Computed values

C$_3$H$_{12}$GaN (R3m)
functional: M06
theoretical band gap: 7.32 eV

Pb2AlNbO6 (Fm-3m), +2.4% uniaxial strain along [110]
functional: r2SCAN meta-GGA
remark: doubtful
mean electron effective mass: 0.64 electron masses

Mg2Cd5S5Se2 (R3m)
functional: PET-OMAD-S (machine-learned potential)
formation energy: -0.76 eV per atom

ZrRh$_6$Al (P4/mmm)
functional: SevenNet-0 (machine-learned potential)
lowest optical phonon at the zone centre (negative if imaginary): 71.13 cm⁻¹

CoCuAs (P4/nmm)
functional: DFT-LDA
density of states within about 0.2 eV of the Fermi level: 0.830 states/eV per atom
spin polarisation near the Fermi level: 8.78 %
largest spin moment on one atom: 0.195 μB

NaMgScI$_6$ (P312)
functional: GGA-PBEsol
bulk modulus: 16 GPa

MnRuP (P-62m)
functional: SevenNet-l3i5 (machine-learned potential)
remark: not the ground state
elastic constant C44: 76.23 GPa
Poisson's ratio (Hill average): 0.321
longitudinal speed of sound in a polycrystal: 5.867 km/s
transverse speed of sound in a polycrystal: 3.013 km/s
elastic Debye temperature: 423.6 K

L10 VRh, pressure: 6 GPa
functional: rMS-RPBEl
volume: 13.2 Å³ per atom
observed: VRh (P4/mmm) at ambient pressure: volume 13.58 Å³/atom (diffraction)

Pt$_3$O$_8$ (R$\bar{3}$), -1% isotropic strain within the (0001) plane
functional: r2SCAN meta-GGA
lattice constant a: 6.973 Å
lattice constant c: 8.245 Å
density: 10.23 g/cm³
mean distance to the nearest neighbour: 1.948 Å
shortest distance from O to its first shell of neighbours: 1.933 Å
longest distance from O to its first shell of neighbours: 2.016 Å

Ti4CuAl (P4/mmm), +0.75% biaxial strain in the (110) plane
functional: vdW-DF3-opt1
density of states within about 0.2 eV of the Fermi level: 0.924 states/eV per atom

Tl$_2$SnSeTe (P2$_1$/m), fixed K$_2$SnSeTe cell
functional: r2SCAN meta-GGA
median energy of the optical transitions: 3.034 eV

Hf$_5$C$_4$P (Immm)
functional: r2SCAN meta-GGA
elastic Debye temperature: 517.8 K